We ran PBE0@PBE on Cd3SeTe2 in I-4m2, #119 (+1.6% biaxial strain in the (001) plane, other dimensions held) (remark: doubtful: the k-mesh, or the interpolation on it, may be too coarse) and found that its calculated direct band gap is 1.867 eV.
When ZnS in P3m1, #156 (-1.2% biaxial strain in the (0001) plane) is calculated with Stillinger-Weber (force field), the E_strained − E_unstrained is 2.092 meV atom⁻¹ and the half-trace of the in-plane stress tensor (compression negative) is -1.534 GPa.
When Fe4B3 in C2/c, #15 is calculated with PBEsol, the average distance from the Fe site to its 5 nearest neighbors is 2.109 Å.
When Mg2WGeO6 in R3, #146 is calculated with PET-OMat-S (machine-learned potential), the C44 is 62.25 GPa, the Voigt-Reuss-Hill Poisson ratio ν_VRH is 0.324, the aggregate compressional wave velocity VP is 5.860 km s⁻¹, the polycrystalline transverse sound velocity is 2.989 km s⁻¹ and the Debye temperature from elastic constants is 440.3 K.
We ran PBE on Sr2TiPbO6 in P4/mmm, #123 and found that its C44 is 65.47 GPa.
When Cd2PbGeAs4 in I-4 is calculated with WC, the atomic volume is 28 Å³/atom.
We ran LDA on a sheet of TlGaS2 (+2% biaxial strain in its plane) (remark: without LO-TO splitting) and found that its highest Γ-point phonon frequency is 309 cm^-1.
When Fe2SSe in P4mm, #99 is calculated with rVV10 (remark: doubtful), the B0 is 49 GPa.
When GeSi4 in C2, #5 is calculated with PET-OMat-S (machine-learned potential), the atomic volume is 21 Å³/atom.
When HfWC2 in R-3m, #166 (-1% uniaxial strain along [1-100]) is calculated with PBE, the ⟨ε⊥⟩ is 0.242 %.
When zinc-blende BP in F-43m (+0.75% biaxial strain in the (001) plane) is calculated with PBE (remark: without LO-TO splitting), the highest Γ-point phonon frequency is 791 cm^-1. Experiment gives unstrained BP (zinc blende, F-43m) a highest zone-centre phonon of 794 cm⁻¹ (300 K, Raman scattering).
When Cs2HgBiF6 in Fm-3m, #225 is calculated with PET-MAD-S 1.6 (machine-learned potential), the formation energy from the elements is -2.4 eV per atom.
When BaCaSi4 in P2/m, #10 (+2% uniaxial strain along [010], other dimensions held) is calculated with PET-OMAD-S (machine-learned potential), the E_strained − E_unstrained is 3.053 meV atom⁻¹ and the σ_uniaxial (tensile > 0) is 2.076 GPa.
When YGaAl4N6 in Cm, #8 (+1.5% biaxial strain in the (100) plane) is calculated with PBEsol, the maximum first-shell bond length around gallium is 2.021 Å and the relative change in the (100) interplanar spacing is -1.267 %.
We ran PBEsol on Zn5Ga in P-6m2, #187 (-4.5% uniaxial strain along [1-100], other dimensions held) and found that its σ_uniaxial (tensile > 0) is -7.771 GPa.
When Mg2HfZrO6 in Fm-3m, #225 is calculated with AM05 (remark: doubtful), the harmonic average of the effective mass of holes over crystal directions is 1.575 m_0.